Simulation summary

At the r²SCAN+D3(BJ)-ATM level, Hf<sub>2</sub>GaN [R3m] (remark: doubtful: it includes the strain energy of another functional's geometry) shows an energy of formation of -1.23 eV/atom.
According to PBEsol, a N dopant on a C site (NC) (site 3 of 5) in NbTaSi<sub>3</sub>C<sub>5</sub> [P3m1] (with 20% nitrogen) has a lattice constant a of 3.155 Å, a lattice constant c of 13.46 Å, a mean distance from the doped site to its 4 nearest neighbours of 1.932 Å and a change in volume per atom of -1.307 %.
At the rVV10 level, 2H-NbSe<sub>2</sub> shows a density of states within about 0.4 eV of the Fermi level of 0.755 states/eV per atom.
At the r2SCAN level, F substituting for O (4-fold site) in Rb2Li2ThO4 [C2/m] (1 in 16) shows a lattice constant a of 13.00 Å, a lattice constant b of 3.636 Å, a lattice constant c of 7.039 Å, a mean distance from the doped site to its 4 nearest neighbours of 2.110 Å and a change in volume per atom of 4.472 %.
At the r2SCAN level, a neutral vacant Sb site (VSb) (site 1 of 4) in In<sub>2</sub>Al<sub>5</sub>Sb<sub>7</sub> [Imm2] (supercell of 28 atoms) (remark: doubtful) shows a net spin moment of the cell of 0.334 μB and a largest spin moment on one atom of 0.044 μB.
At the r2SCAN level, neutral Al on the Rh site (AlRh) in RhCo<sub>3</sub>Al<sub>4</sub> [P4/mmm] (supercell of 32 atoms) (remark: doubtful: the result may have an error that comes from the set-up or the analysis) shows a mean outward shift of the defect site's first shell of neighbours of 0.039 Å.
According to HLE17, the (0 0 1) surface plane of SrSeO<sub>4</sub> [I4<sub>1</sub>/a] (t<sub>film</sub> = 6.1 Å) has an electron affinity of 4.38 eV.
At the WC level, HfMoO5 [C2/c] (remark: doubtful: it includes the strain energy of another functional's geometry) shows an energy of formation of -2.60 eV/atom.
According to HSE03, a neutral O vacancy (site 1 of 4) in MgCd3Zn2O6 [R3] (24-atom cell) has a computed widest gap near the Fermi level of 1.287 eV and a computed gap between filled and empty levels of 1.287 eV.
At the rSCAN level, BaSrH<sub>2</sub>Br<sub>4</sub> [Pm] (remark: doubtful: it includes the strain energy of another functional's geometry) shows an energy of mixing from BaHBr2 and SrHBr2 in the Pm structure of -0.579 meV/atom.
At the PBEsol level, a neutral vacant Sb site (VSb) (site 1 of 7) in In<sub>6</sub>GaSb<sub>7</sub> [P1] (supercell of 28 atoms) shows a mean outward shift of the defect site's first shell of neighbours of -0.263 Å and a largest shift of a host atom of 1.171 Å.
According to HISS, the (0 0 1) surface plane of scheelite-type ScVO<sub>4</sub> [I4<sub>1</sub>/a] (t<sub>film</sub> = 13.2 Å) has a computed smallest direct gap of 4.845 eV. When bulk ScVO4 (I41/amd) is measured, the optical gap is 3.49 eV (77 K, lowest band of the luminescence excitation spectrum).